crystal	symmetry	system	method	result	lab value
AlBP2	P3m1	uniaxially strained by +1.5% along [1-100]	PBEsol	bulk modulus 105 GPa	-
rutile SnO2	-	external pressure of 6 GPa	PBE+SOC	mean electron mass 0.20 electron masses	SnO2 (P42/mnm) at ambient pressure: electron mass 0.3 m_e (density-of-states)
CV2	P-3m1	-	PBEsol	volume 10.6 Å³ per atom	CV2 (Pbcn): volume 10.99 Å³/atom (diffraction)
GeSi3	P-4m2	-	LDA	calculated smallest direct gap 0.633 eV	-
Au2SnIn intermetallic	P3m1	-	r²SCAN	energy of formation -0.04 eV per atom	-
BaCdF4	P4/mmm	-	LDA	volume 15.4 Å³ per atom	-
CsAu	Pm-3m	-	PBEsol	bulk modulus 15 GPa	-
lanthanum chloride LaCl3	Fm-3m	-	SCAN	calculated smallest direct gap 3.029 eV	LaCl3 (P63/m): band gap 7.0 eV